Compound	Symmetry	System	Functional	Remark	Calculated band gap Eg [eV]	lab value
orthorhombic AgAl₃	#59	(1 0 0) surface plane, 4.4 Å film	vdW-DF-cx	-	0.0	-
tetragonal GaAl₂N₃	#119	(1 0 0) surface plane, 4.7 Å film	HISS	-	3.4	GaAl2N3 (alloy, P63mc): band gap 4.87 eV (film, optical transmittance and reflectance)
Cu₈Sb	-	(110) surface slab, about 11 Å thick, with Mn for the outermost Cu	HSE06	-	0.0	-
monoclinic Pt₇Cu₅	#12	(0 1 0) surface plane, 8.1 Å film	PBEsol	-	0.0	-
monoclinic Sn₅GeSe₆	#12	(0 1 0) surface plane, 6.2 Å film	HSE06	-	0.0	-
orthorhombic Pb₂CdTe₃	#71	-	HSE06	doubtful	0.3	-
YZrZn₂	-	(110) surface slab, about 7 Å thick (on the ordered crystal's own axes)	HSEsol	-	0.0	-
Ti2IrRh	Cmcm	-	HSE06	-	0.0	-
cubic SrPdSi	#198	(0 0 1) surface plane, 6.5 Å film	r2SCAN+rVV10	-	0.0	-
hexagonal TaAgS₂	#194	(101̄0) surface plane, 11.4 Å film	HSE06	-	0.0	-
rhombohedral CsScS₂	#160	(112̄0) surface plane, 13.4 Å film	HISS	-	3.3	-
monoclinic ScNbO₄	#15	(0 1 0) surface plane, 5.2 Å film	WC	doubtful: the cells may differ in a second way, such as a distortion that only some of them made, so their differences needn't come from the stated change	3.6	ScNbO4 (P2/c): optical gap 4.8 eV (from a fit with excitons, not a Tauc plot, at room temperature, by diffuse reflectance, on a powder)
monoclinic PbSO₃	#11	(0 1 0) surface plane, 10.6 Å film	HSE06@PBE	-	4.1	-
tetragonal YCuOSe	#129	-	GW (G0W0@HSE06)	-	2.4	optical gap 2.58 eV (polycrystal, bulk sample)
Cr3Mn4	I4/mmm	(101) surface, 8.2 Å film	HSE06	-	0.0	-
tetragonal CaCo₂Si₂N	#139	(1 0 0) surface plane, 3.7 Å film	HSE06	-	0.0	-
tetragonal LaIr₂In₂	#139	-	HSEsol+SOC	-	0.0	-
orthorhombic HfV₂P	#63	(1 0 0) surface plane, 8.3 Å film	r2SCAN+SOC	-	0.0	-
monoclinic Hf₃Ti₂S₅Se₅	#8	2D form, 1 layer	HSE12	-	1.2	-
Pt2AgCu4	R3m	(11-20) surface, 5.4 Å film	BEEF-vdW	-	0.0	-
CsVMo₂O₈	-	(101̄0) surface slab, about 15 Å thick, with Cr for the outermost Mo	r2SCAN	-	0.0	-
hexagonal Hf₄GeC₂Bi	#187	(112̄0) surface plane, 5.0 Å film	HSE06	-	0.0	-
Ba4Zn2In	R-3m	(11-20) surface, 8.6 Å film	r2SCAN	-	0.0	-
K2NiF6	Fm-3m	(110) surface, 8.6 Å film	HSE06	-	4.4	-
Sc4FeGa	-	(010) film, about 12 Å thick (on the ordered crystal's own axes), with Mg for the outermost Sc	HSE06	-	0.0	-
hexagonal NbAu₂	#191	(112̄0) surface plane, 11.6 Å film	HISS	-	0.0	-
W3MoC4	P-6m2	-	HSE06	-	0.0	-
Ag3Al	P-6m2	-	HSE06	-	0.0	-
trigonal InAuCuBi	#156	(112̄0) surface plane, 6.5 Å film	rev-vdW-DF2	-	0.0	-
orthorhombic Mo₂STe₃	#31	2D form, 1 layer	r2SCAN+rVV10	-	1.2	-
tetragonal Al₄Si₂SeS	#82	-	HSE06	-	1.7	-
triclinic Ba₂Se₃	#2	(0 0 1) surface plane, 6.5 Å film	GLLB-SC	-	3.2	-